FeSi-type RuSi, under biaxial strain of -1% in the (111) plane
functional: GGA-PBEsol
remark: without LO-TO splitting
highest phonon wavenumber at q = 0 (without LO–TO splitting): 457 cm-1

CuPt₂Zr [I4/mmm]
functional: GGA-PBEsol
C13: 174.0 GPa
C33: 320.8 GPa
C44: 97.89 GPa
isotropically averaged Drude plasma energy: 4.842 eV
ab-plane unscreened plasma frequency: 4.372 eV
free-carrier plasma energy in the c direction: 5.667 eV

LiScNiGe [F-43m]
functional: rVV10
theoretical E_g^dir: 0.994 eV

Ba2Zn [I4/mcm]
functional: HSE
C33: 28.60 GPa
C44: 1.55 GPa
Poisson's ratio ν_H in the Hill approximation: 0.341
isotropic aggregate V_P: 2.179 km/s
aggregate shear-wave velocity V_S: 1.071 km/s
θ_D from the mean sound velocity: 100.4 K

AgAuPdCa [I4̄m2]
functional: PBEsol+SOC
DOS within ~0.2 eV of E_F: 0.268 states/eV per atom
mean magnitude of the group velocity on the Fermi surface: 8.315 10⁵ m/s

ordered HgS₀.₂₅Se₀.₇₅ [R3m]
functional: r²SCAN
ρ: 7.760 g cm⁻³
mean nearest-neighbour (NN) spacing: 2.634 Å
lattice parameter a: 4.327 Å
cell length c: 42.42 Å
Hg-site bond length averaged over the 4 nearest neighbours: 2.651 Å

MgSbS [Pmn2₁]
functional: HSE
theoretical band gap: 0.0 eV

HgNb₃ [Pm3̄n]
functional: r²SCAN
atomic volume: 18 Å³/atom

Al₂BP₂As [I4̄m2]
functional: M08-SO
theoretical band gap: 3.7 eV

NiFeCo₂Zr₂ [C2/m]
functional: PBEsol+SOC
magnetic moment per atom: 0.5 μB/atom

SnAu₅ [C2/m]
functional: r²SCAN
E_f: 0.0 eV per atom
measured: SnAu5 (ζ′, hcp, R32): formation enthalpy = -34.8 kJ/mol

ordered In₀.₅Ga₀.₅P₀.₅Sb₀.₅ [P2₁/m], at the lattice parameters of InAlPSb
functional: GGA-PBEsol
mean nearest-neighbour (NN) spacing: 2.586 Å
Ga-site bond length averaged over the 4 nearest neighbours: 2.467 Å

InB₃Sb₄ [Cm]
functional: LDA
atomic volume: 21 Å³/atom

SnCo₄Ag [F4̄3m]
functional: GGA-PBEsol
ρ: 9.771 g cm⁻³
mean nearest-neighbour (NN) spacing: 2.541 Å
lattice parameter a: 6.799 Å
Co-site bond length averaged over the 6 nearest neighbours: 2.404 Å

ZrSr₆O₈ [Fm3̄m], under uniaxial strain of +3% in the [111] direction
functional: CAM-B3LYP
theoretical band gap: 8.2 eV

In3BN4 [P-43m]
functional: r²SCAN
excess enthalpy over a mechanical mixture of F4̄3m BN and F4̄3m InN: 327.6 meV/atom

L12 ZrRh3 [Pm-3m]
functional: vdW-DF3-opt2
DOS within ~0.2 eV of E_F: 0.904 states/eV per atom
mean magnitude of the group velocity on the Fermi surface: 4.336 10⁵ m/s

ordered InP₀.₈Sb₀.₂ [Cm]
functional: PET-OMAD-S (machine-learned potential)
G_VRH: 27.12 GPa
Hill Young's modulus E_H: 70.41 GPa
Poisson's ratio ν_H in the Hill approximation: 0.298
Vickers hardness predicted by an empirical model: 4.096 GPa
isotropic aggregate V_P: 4.323 km/s
aggregate shear-wave velocity V_S: 2.319 km/s

NiPdGeSi [Pmc2₁]
functional: HSE
atomic volume: 14 Å³/atom

BiPbAu [P3m1]
functional: LDA
atomic volume: 27 Å³/atom

TiRu2Sb [P4/mmm]
functional: WC
DOS within ~0.2 eV of E_F: 0.597 states/eV per atom
mean magnitude of the group velocity on the Fermi surface: 3.298 10⁵ m/s

ordered RbLaS₀.₅Se₁.₅ [P3m1]
functional: SevenNet-0+D3(BJ) (machine-learned potential)
E_f: -1.9 eV per atom

NiCoFe₃ [Cmcm]
functional: EAM (force field)
remark: doubtful: it relaxed to a cell whose proportions differ from the given one's by over 8%
atomic volume: 11 Å³/atom

ordered HfPtSe₃.₅Te₀.₅ [Pm]
functional: r²SCAN+rVV10
remark: doubtful: it includes the strain energy of another functional's geometry
E_f: -0.9 eV per atom

Ba₂SiS₄ [P2₁/m]
functional: rev-vdW-DF2
remark: doubtful: it includes the strain energy of another functional's geometry
E_f: -1.8 eV per atom

Sn₂YN₃ [P3̄m1]
functional: HISS
atomic volume: 14 Å³/atom

BaZnO2 [P3121], -3.6% uniaxial strain along [0001]
functional: r²SCAN
lattice parameter a: 5.950 Å
cell length c: 6.487 Å
ρ: 5.880 g cm⁻³
mean nearest-neighbour (NN) spacing: 2.106 Å
shortest Zn–X distance (X in the first shell): 1.920 Å
longest Zn–neighbour distance in the first coordination sphere: 2.014 Å
measured: unstrained BaZnO2 (hexagonal, distorted low-quartz type, P3121): a = 5.886 Å

AuCoO2 [R-3m]
functional: GGA-PBEsol
G_VRH: 70.19 GPa
Hill Young's modulus E_H: 190.1 GPa
C11: 334.3 GPa
C12: 134.0 GPa
C13: 156.1 GPa
C33: 408.5 GPa

GeF₄ [I4̄3m], at p = 6 GPa
functional: HSE06+D3
atomic volume: 12 Å³/atom
measured: GeF4 (I-43m) at ambient pressure: volume = 16.50 Å³/atom (diffraction)

InKO₂ [P6₃/mmc]
functional: r²SCAN+D3(BJ)-ATM
E_f: -1.9 eV per atom

Cd₃PtBa [I4mm]
functional: TM
E_f: -0.3 eV per atom

ordered In₀.₂₅Al₀.₇₅As₀.₅Sb₀.₂₅P₀.₂₅ [Pm], at the lattice parameters of InGa₃As₂SbP
functional: GGA-PBEsol
theoretical E_g^dir: 0.520 eV